According to DFT (PBE), hexagonal SrScCu10 (space group P6/mmm) (P = 8 GPa) has an atomic volume of 14.2 Å³ per atom.
According to PET-OMat-S (machine-learned potential), tetragonal Fe2Co5 (space group I4/mmm) has a frequency of the lowest Γ-point optical mode (negative values denote imaginary frequencies) of 80.51 1/cm.
According to vdW-DF-cx, monoclinic ordered PdPtGe0.5Si1.5 (space group Pm) (remark: doubtful: it includes the strain energy of another functional's geometry) has a formation energy of -0.58 eV atom⁻¹.
At the PBE+D3(BJ) level, trigonal TiS2 (titanium disulphide) (space group P-3m1) (biaxial ε_∥ = +0.5%, (0001) plane) shows an a-axis length of 3.374 Å, a c of 5.500 Å, a theoretical density of 3.430 g/cc, an avg. NN distance r_NN of 2.412 Å, a shortest S nearest-neighbour distance of 2.412 Å and a longest S–neighbour distance in the first coordination sphere of 2.412 Å. Experiment gives unstrained TiS2 (P-3m1) a density of 3.22 g/cm³ (293 K). Experiment gives unstrained TiS2 (trigonal C6, P-3m1) a = 3.41, c = 5.69 Å (298 K).
According to WC, Pd2GeSi (space group Pmc21) has a density of electronic states g(E) within roughly 0.2 eV on either side of the Fermi level of 0.297 states/eV per atom.
At the DFT (PBE) level, orthorhombic CoAuIn2 (space group Cmmm) (biaxial ε_∥ = +2%, (100) plane) (remark: doubtful: the average over energy may be far from the value at the Fermi level itself, and can even change the other way) shows a density of electronic states g(E) within roughly 0.4 eV on either side of the Fermi level of 0.661 states/eV per atom and a spin polarization near the Fermi level of -42.96 %.
According to HSEsol, trigonal ordered In0.5Ga0.25Al0.25N (space group P3m1) has a calculated minimum vertical band gap of 1.349 eV.
According to DFT (PBE), Nb2CP (space group P3m1) has a theoretical density of 5.617 g/cc, an avg. NN distance r_NN of 2.167 Å, an a-axis length of 3.407 Å, a c of 6.726 Å and an average distance from the P site to its 4 nearest neighbors of 2.478 Å. Measurements on Nb2CP (P63/mmc) find a density of 7.09 g/cm³ (theoretical density from lattice parameters).
According to PW91, trigonal Zn2AsI (space group P3m1) has a formation energy of -0.17 eV atom⁻¹.
According to CHGNet 0.3.0 (machine-learned potential), a sheet of TaS2 (+4% biaxial strain in its plane) has a strain energy of 28.20 meV per atom and an average in-plane stress (tensile positive) of 3.538 N/m.
According to DFT (LDA), trigonal HfMoN2 (space group P-3m1) (remark: doubtful: it includes the strain energy of another functional's geometry) has a formation energy of -1.22 eV atom⁻¹.
At the DFT (PBEsol) level, LiCaN (space group Pnma) (-1% biaxial strain in the (001) plane) shows a strain energy of 1.474 meV per atom and a mean in-plane stress (negative in compression) of -1.495 GPa.
At the SCAN level, a sheet of ordered W0.5Mo0.5S2 (uniaxial strain of +0.75% parallel to the shortest primitive vector) shows an ionization potential (IP) of 6.08 eV.
According to DFT (r2SCAN), trigonal ordered In0.5Al0.5N (space group P3m1) has a CBM effective mass of 0.17 mₑ.
According to DFT (PBEsol), tetragonal Ti2Ru3RhAl2 (space group P4/mmm) has a formation energy of -0.76 eV atom⁻¹.
At the DFT (LDA) level, orthorhombic PtIrSi2 (space group Pmn21) shows an atomic volume of 14.3 Å³ per atom.
At the DFT (PBE) level, orthorhombic PbTiO2S (space group Amm2) shows a harmonic mean of the directional hole effective masses of 0.262 mₑ.
At the mBJ level, monoclinic InGaO3 (space group C2/m) (P = 8 GPa) shows a CBM effective mass of 0.31 mₑ.
At the MACE-MPA-0 (machine-learned potential) level, hexagonal ScTaCO (space group P-6m2) (remark: without LO-TO splitting) shows a maximum zone-center phonon frequency (no LO-TO splitting) of 611 1/cm.
According to PET-OMat-S (machine-learned potential), ZrTi3NbN5 (space group I4mm) (+1.5% biaxial strain in the (001) plane) has an atomic volume of 10.7 Å³ per atom.
According to DFT (PBE), 2H delafossite copper(I) gallium oxide has an atomic volume of 11.4 Å³ per atom. When CuGaO2 (R-3m) is measured, the volume is 11.32 Å³/atom (diffraction).
At the HSEsol level, monoclinic Mg2CdSn5O8 (space group Pm) (P = 4 GPa) shows a calculated minimum vertical band gap of 1.460 eV.
At the MACE-MPA-0 (machine-learned potential) level, orthorhombic ScTaO4 (scandium orthotantalate) (space group Pnc2) (ε_[001] = -1.6%, uniaxial) (remark: without LO-TO splitting) shows a maximum zone-center phonon frequency (no LO-TO splitting) of 829 1/cm.
At the Stillinger-Weber (force field) level, Hg5Se2Te3 (space group Cm) shows a frequency of the lowest Γ-point optical mode (negative values denote imaginary frequencies) of 41.60 1/cm.
According to DFT (PBEsol), monoclinic ordered Ga0.5Al0.5P (space group Cm) (ε_[010] = +2.4%, uniaxial) has an atomic volume of 20.6 Å³ per atom.
According to PBE+D3(BJ), trigonal AuGaSSe (space group P3m1) has a theoretical density of 6.573 g/cc, an a-axis length of 4.095 Å and a c of 6.570 Å.
At the PET-OMAD-S (machine-learned potential) level, Ni3Sb (space group Pmmn) (-2% uniaxial strain along [001]) shows a strain energy of 2.393 meV per atom and a uniaxial stress σ (positive in tension) of -2.997 GPa.
According to DFT (PBEsol), monoclinic Ga6AlP2As5 (space group Cm) has a harmonic mean of the directional hole effective masses of 0.130 mₑ.
According to PBE+D3(BJ), rhombohedral ScSbSTe2 (space group R3m) has a theoretical density of 5.550 g/cc, an avg. NN distance r_NN of 2.791 Å, an a-axis length of 4.030 Å, a c of 28.97 Å and an average distance from the Sc site to its 3 nearest neighbors of 2.558 Å.
According to revPBE, a sheet of MoSe2 (molybdenum(IV) selenide) (in-plane ε_xx = ε_yy = +1%) has a frequency of the lowest Γ-point optical mode (negative values denote imaginary frequencies) of 153.9 1/cm.
According to PET-OMat-S (machine-learned potential), trigonal Au3In4Sn2 (space group P-3m1) (P-3m1-type order, 33% pairs of dissimilar atoms) has a formation energy of -0.22 eV atom⁻¹.
At the PET-OMat-S (machine-learned potential) level, cubic Na3NbSe4 (space group I-43m) (remark: without LO-TO splitting) shows a maximum zone-center phonon frequency (no LO-TO splitting) of 286 1/cm.